a learned potential, on slabs that it relaxed and DFT didn't predicts that MnCsSe2 [C2/c] has a Wulff-averaged surface energy from slabs optimized by a machine learning interatomic potential without DFT relaxation of 0.25 J/m², a surface area share of the dominant form in the equilibrium morphology (slabs relaxed by ML potential, not DFT) of 35 %, an equilibrium crystal shape (ECS) flatness (slabs relaxed by ML potential, not DFT) of 1.16, a Wulff shape elongation (MLIP-relaxed slabs, no DFT relaxation) of 2.46 and a sphericity of the equilibrium crystal shape from slabs relaxed with a machine-learning potential rather than DFT of 0.83.
a hydrogen-like model (on r2SCAN+rVV10's band mass) gives the point defect V_H in WONH [P3m1] (remark: a hydrogen-like estimate) an acceptor CTL w.r.t. VBM of 0.15 eV and a depth of the defect's deepest level from the nearer band edge of 0.15 eV.
DFT-HSE06 predicts that germanium arsenide [C2/m] has a calculated min. direct gap of 1.89 eV and a calculated E_g (with SOC) of 1.72 eV. Experiment gives GeAs (monoclinic layered, C2/m) a band gap of 0.8 eV (single crystal, 77 K, scanning tunnelling spectroscopy).
DFT-PBEsol gives NaMg3InTe5 [P213] a magnetic moment per atom of 0.0 μB/atom.
r2SCAN+U gives nickel dichromate [P2_1] a largest site-resolved magnetic moment of 1.67 μ_B, a net magnetization of 0.00 T and an energy of the lowest non-ferromagnetic order relative to the ferromagnetic state of -2 meV per magnetic atom.
DFT-PBEsol gives Ga5In3Cu4 [P4/mbm] an atomic volume of 17 Å3/atom.
DFT-r2SCAN predicts that TaHf2B2 [P4/mbm] (non-spin-polarized) has an atomic volume of 14 Å3/atom.
DFT-r2SCAN gives SnZnBa6O2 [Amm2] a bulk modulus B_0 of 28 GPa.
r2SCAN+rVV10 gives LiLa2FeO6 [R-3] a ρ of 6.55 g/cc, an energy relative to competing phases of -85 meV atom⁻¹ and an E_coh per atom of 6.06 eV atom⁻¹.
BEEF-vdW gives MgIr2Si [Fm-3m] an E_form of -0.5 eV atom⁻¹.
DFT-r2SCAN gives Cd2Au2O7 [Fd-3m] an atomic volume of 12 Å3/atom.
DFT-r2SCAN predicts that SnMn3Sb (20-1) [C2/m] has a surface energy γ of 0.7 J/m².
DFT-r2SCAN gives Sr4LaThW4N12 [Cmmm] an E_form of -1.2 eV atom⁻¹.
DFT-r2SCAN predicts that HfZr3O8 [P-4m2] has a shear elastic modulus of 41 GPa and a Young's modulus E of 116 GPa.
DFT-HSE06 gives HfZn4S6 [P2/m] a calculated band gap of 1.2 eV.
DFT-r2SCAN predicts that PdBa (10-10) [P6_3/mmc] has a surface energy γ of 0.6 J/m².
DFT-r2SCAN gives CsPt4 [P63/mmc] a magnetic moment per atom of 0.0 μB/atom.
DFT-r2SCAN predicts that Sr3GeO5 [P4/ncc] has a bulk modulus B_0 of 54 GPa.
r2SCAN+rVV10 predicts that TeSe [P3_121] has a magnetic moment per atom of 0.0 μB/atom.
r2SCAN+U predicts that mercury(II) molybdate [C2/c] has a bulk modulus B_0 of 73 GPa.
r2SCAN+rVV10 predicts that Sn6AlIn11Zn5MnSb24 [P1] has a ρ of 5.61 g/cc, an energy relative to competing phases of 15 meV atom⁻¹, an E_coh per atom of 2.90 eV atom⁻¹ and a total density of states (TDOS) at E_F of 0.00 per eV per atom.
DFT-r2SCAN predicts that Rh2Mn2Sb [P-3m1] has a shear elastic modulus of 50 GPa and a Young's modulus E of 134 GPa.
r2SCAN+D4 predicts that germanium disulfide [P-3c1] has a magnetic moment per atom of 0.0 μB/atom.
DFT-r2SCAN gives Ga3In8N11 [P2_1] a ρ of 6.76 g/cc, an energy relative to competing phases of 15 meV atom⁻¹ and an E_coh per atom of 3.89 eV atom⁻¹.